With MACE-MPA-0 (machine-learned potential), we obtain for In3AlN2Sb2 in Pm a volume of 21.2 Å³/atom.
Calculations on MgCuZn in Imma with MACE-MPA-0 (machine-learned potential) yield a formation energy of -0.19 eV/atom.
Calculations on LaHCl2 in R3m with optB88-vdW yield a shear modulus (Hill average) of 18.63 GPa, a Young's modulus (Hill average) of 46.29 GPa, an elastic constant C11 of 99.64 GPa, an elastic constant C12 of 25.92 GPa, an elastic constant C13 of 12.09 GPa and an elastic constant C33 of 27.14 GPa.
Calculations on hexagonal GaS (+2% uniaxial strain along [11-20]) with SevenNet-0+D3(BJ) (machine-learned potential) (remark: without LO-TO splitting) yield a highest zone-center phonon of 328 cm-1. Experiment gives unstrained GaS (layered hexagonal, P63/mmc) a highest zone-centre phonon of 359 cm⁻¹ (Raman spectroscopy).